DFT results

ordered AlAs<sub>0.75</sub>P<sub>0.25</sub> [P-43m]; B3LYP; computed energy band gap: 2.86 eV
AlCuRu<sub>2</sub> [Pmm2]; GGA-PBE; computed energy band gap: 0.00 eV
anatase (TiO<sub>2</sub>), at 7.5 GPa; GW (G0W0 from PBE); computed energy band gap: 3.53 eV [experiment: TiO2 (anatase, I41/amd) at ambient pressure: band gap = 3.2 eV]
CuAu-ordered In<sub>0.5</sub>Ga<sub>0.5</sub>P; GW (G0W0 from PBE); computed energy band gap: 1.62 eV [experiment: In0.5Ga0.5P (phase not stated): band gap = 1.83 eV (p-type)]